Calculated properties

BiIO4 (Pca2_1) by HSE06+D3 → volume 14.5 Å³/atom [measured: volume = 14.96 Å³/atom (296 K, diffraction)]
N2RaU (R-3m) by r²SCAN → volume 18.7 Å³/atom
RhS2Tl (R-3m) by r²SCAN → volume 20.3 Å³/atom
GdOSe (I4/mmm) by r²SCAN → volume 19.9 Å³/atom
InMg3P3 (P2_1/c) by r²SCAN → volume 23.2 Å³/atom
CuIn2LiSe4 (I-4) by r2SCAN+rVV10 → volume 24.9 Å³/atom
OSeTh (P4/nmm) by r²SCAN → volume 19.2 Å³/atom [measured: volume = 19.10 Å³/atom (diffraction)]
Ac2GdLaO6 (Pm) by r²SCAN → volume 16.9 Å³/atom
rutile F2Mg (P4_2/mnm) by r²SCAN → volume 10.8 Å³/atom [measured: volume = 10.88 Å³/atom (diffraction)]
CsGeIr (Cmcm) by r²SCAN → volume 37.5 Å³/atom
AsAuRa (P-6m2) by r2SCAN+rVV10 → volume 28.6 Å³/atom
Mg3Ni3Tb2 (Cmmm) by PBEsol → volume 19.3 Å³/atom